{"formula": "D022 niobium trialuminide", "xc": "BEEF-vdW", "heat of formation [eV atom⁻¹]": -0.44}
{"formula": "zhangpeishanite (barium chlorofluoride)", "xc": "BLYP", "heat of formation [eV atom⁻¹]": -3.39}
{"formula": "skutterudite iridium triantimonide", "xc": "r2SCAN+rVV10, corrected for spin-orbit coupling", "heat of formation [eV atom⁻¹]": -0.38, "measured": "formation enthalpy = -0.4716 eV/atom (powder, high-temperature direct synthesis calorimetry)"}
{"formula": "NaCl-type potassium iodide", "xc": "optB88-vdW", "heat of formation [eV atom⁻¹]": -1.59, "measured": "formation enthalpy = -327.9 kJ/mol (compiled standard enthalpy)"}
{"formula": "PtHg2", "sg": "P4/mmm, tetragonal", "xc": "rVV10", "heat of formation [eV atom⁻¹]": 0.00, "measured": "formation enthalpy = -0.0795 eV/atom"}
{"formula": "NaH", "sg": "Fm-3m", "case": "on the r2SCAN structure", "xc": "RPA", "heat of formation [eV atom⁻¹]": -0.33, "measured": "formation enthalpy = -56.6 kJ/mol (NaCl type, 298 K)"}
{"formula": "chalcopyrite zinc germanium diarsenide", "sg": "I-42d, tetragonal", "xc": "BEEF-vdW", "heat of formation [eV atom⁻¹]": -0.17, "measured": "formation enthalpy = -73.2 kJ/mol"}
{"formula": "hexagonal Na3Sb", "sg": "P63/mmc", "xc": "vdW-DF2", "heat of formation [eV atom⁻¹]": -0.53, "measured": "formation enthalpy = -47.2 kcal/mol (Na3Bi type, 298 K)"}
{"formula": "Pt2B", "sg": "P63/mmc, hexagonal", "xc": "BEEF-vdW, with its ensemble's spread", "heat of formation [eV atom⁻¹]": -0.16}
{"formula": "CsTbCdSe3", "sg": "Cmcm, orthorhombic", "xc": "SCAN", "heat of formation [eV atom⁻¹]": -1.56}
{"formula": "K2Mg(CO3)2", "sg": "R-3m", "xc": "RPBE", "heat of formation [eV atom⁻¹]": -1.76}
{"formula": "Cs2ZnGe3Se8", "sg": "P212121", "xc": "rVV10", "heat of formation [eV atom⁻¹]": -0.63}